Calculated properties

When a sheet of Bi2PoSe2 (R3m) (2 layers) is calculated with HISS, the calculated band gap is 0.57 eV. We ran LDA on a neutral La vacancy in MgLa2Pd3As4 (P-4m2) (40-atom cell) and found that its density of states within about 0.4 eV of the Fermi level is 0.374 states/eV per atom. When a substitutional Be impurity at the S site in GaS (gallium monosulfide) (R-3m) (on 1 of 14 sublattice sites) is calculated with DD-r2SCANH, the calculated widest gap near the Fermi level is 2.138 eV and the calculated gap between filled and empty levels is 2.138 eV. In the lab, GaS (3-layer polytype, R-3m) shows a band gap of 2.55 eV (film, room-temperature photoluminescence). When PtCo (I41/amd) is calculated with LDA (remark: doubtful: it includes the strain energy of another functional's geometry), the energy of formation is -0.02 eV/atom. In the lab, PtCo (P4/mmm) shows a formation enthalpy of -26.8 kJ/mol (ordered).